formula  space group  system  experiment  method  computed G0W0 band gap used for the scissor correction of the spectrum [eV]
chalcopyrite InLiSe$_2$  -  gap: G0W0, wavelength: 589, thickness: 500  InLiSe2 (orthorhombic, Pna21): band gap 2.86 eV (direct)  G0W0 from r2SCAN  3.12
ScNaGeS$_4$  Pnma  gap: G0W0, wavelength: 589, thickness: 500  -  G0W0 from r2SCAN  3.12
GaYBa$_2$Te$_5$  Cmc2$_1$  gap: G0W0, wavelength: 589, thickness: 500  band gap 1.08 eV (powder, diffuse reflectance)  G0W0 from r2SCAN  1.56
Mg$_3$Si$_4$B$_6$F$_{40}$  P$\bar{3}$  gap: G0W0, wavelength: 150, thickness: 500  -  G0W0 from r2SCAN  13.94